* ordered Mg<sub>0.25</sub>Zn<sub>0.75</sub>Te [I-42m, tetragonal]: HSE06 hybrid DFT calculated band gap 2.45 eV; vs expt.: Mg0.25Zn0.75Te (alloy, F-43m): band gap = 2.4 eV (UV-vis-NIR transmittance)
* CdBeSe<sub>2</sub> [P4<sub>1</sub>2<sub>1</sub>2, tetragonal]: HSE06 with spin-orbit coupling where it matters, averaged at 300 K, over all directions mean hole mass in HSE06 0.96 mₑ
* ScCrV<sub>2</sub>O<sub>6</sub> [R3, rhombohedral]: HSE06 hybrid DFT calculated least direct gap 2.90 eV, density 4.74 g/cm³, energy above competing phases 34 meV/atom
* MgSnP<sub>2</sub> [Pna2<sub>1</sub>, orthorhombic]: HSE06 hybrid DFT magnetic moment 0.00 μB per atom
* Cr<sub>2</sub>TiO<sub>8</sub> [C2/m, monoclinic]: an optimally tuned hybrid (PBE-based) calculated excess of the least direct gap over the band gap, by the optimally tuned hybrid 0.02 eV, tuned share of exact exchange at short range 15.3 %, spread of the Wannier function that it's tuned on 1.08 Å²
* Tl<sub>2</sub>TiO<sub>5</sub> [Pnma, orthorhombic], gap: HSE06, wavelength: 589, thickness: 500: an independent-particle absorption spectrum (r2SCAN, shifted to HSE06's gap) calculated height of the onset of absorption above the band gap 0.37 eV, refractive index at 589 nm 2.56, birefringence at 589 nm 0.048
* BeB<sub>2</sub>O<sub>4</sub> [P1, triclinic], ion: Cu, by: interstitial, directions: 1: a search for hops corrected in HSE06 (with a learned potential, which alone relaxed some or all structures) migration barrier for interstitial Cu along the easiest path, by HSE06 4.41 eV
* Cu3HgTeI3 [R3m]: HSE06 hybrid DFT calculated band gap 1.12 eV
* n = 2 Ruddlesden–Popper phase SrPr<sub>2</sub>Al<sub>2</sub>O<sub>7</sub>: r2SCAN+rVV10, without spin-orbit coupling, averaged at 300 K, over all directions mean hole mass 1.43 mₑ
* MnP-type PtGe(011): r2SCAN meta-GGA surface energy 0.96 J/m²
* Lu15AlTi8O40 [P1]: r2SCANh calculated band gap 4.50 eV
* Cs2Na [P63/mmc]: r2SCAN+rVV10 density 1.78 g/cm³, cohesive energy 0.83 eV/atom, states at Fermi level 0.657 per eV per atom
* Tl<sub>2</sub>SrSe<sub>2</sub> [R-3m, rhombohedral]: HSE06 hybrid DFT calculated least direct gap 1.82 eV, calculated band gap with spin-orbit coupling 1.61 eV
* Ba<sub>8</sub>GeMo<sub>7</sub>O<sub>32</sub> [P2, monoclinic]: r2SCAN+U bulk modulus 63 GPa
* Li<sub>7</sub>O<sub>2</sub>Cl<sub>3</sub> [I4/mmm, tetragonal]: HSE06 hybrid DFT calculated band gap 6.66 eV
* Sr<sub>2</sub>VO<sub>4</sub>Cl [Pbcm, orthorhombic]: r2SCAN meta-GGA density 3.83 g/cm³, cohesive energy 5.74 eV/atom